First-principles data

Formula & Symmetry & Case & experimental value & Theory & Mean atomic volume [Å^3/atom] \\
\hline
B1 InSb & - & +1.5% biaxial strain in the (001) plane & unstrained InSb (F-43m): volume 34.12 Å³/atom (diffraction) & SevenNet-l3i5 (machine-learned potential) & 29.6 \\
Ru$_{3}$HgC & Pm$\bar{3}$m & -1% uniaxial strain along [110] & - & PBE & 13.7 \\
Zr$_{2}$SiPb & Pmn2$_{1}$ & - & - & PET-MAD-S 1.6 (machine-learned potential) & 21.3 \\
orthorhombic PtSi & Pnma & - & volume 14.79 Å³/atom (diffraction) & PBE & 15.4 \\
KLaRu$_{2}$O$_{6}$ & Amm2 & +1.5% biaxial strain in the (001) plane & - & r²SCAN+rVV10 & 12.3 \\
CdHgS$_{2}$ & P3m1 & - & - & PBEsol & 25.2 \\
KCa$_{4}$AsO$_{3}$ & P$\bar{6}$m2 & - & - & MACE-MPA-0 (machine-learned potential) & 24.2 \\
SnSi$_{2}$O$_{6}$ & C222 & at 3 GPa & - & PET-OMat-S+D3(BJ) (machine-learned potential) & 15.6 \\
alpha-Ga$_{2}$O$_{3}$ & R$\bar{3}$c & +1.5% uniaxial strain along [1-100] & unstrained Ga2O3 (C2/m): volume 10.44 Å³/atom (273 K, diffraction) & PBEsol & 9.8 \\
α-cristobalite SiO2 & P41212 & -1% uniaxial strain along [001] & unstrained SiO2 (P41212): volume 14.36 Å³/atom (301 K, diffraction) & Tersoff (force field) & 15.2 \\
SiGe & P3m1 & - & - & SevenNet-l3i5 (machine-learned potential) & 21.9 \\
In$_{2}$O$_{3}$ & Pbca & - & In2O3 (R-3c): volume 12.61 Å³/atom (diffraction) & PBEsol & 12.5 \\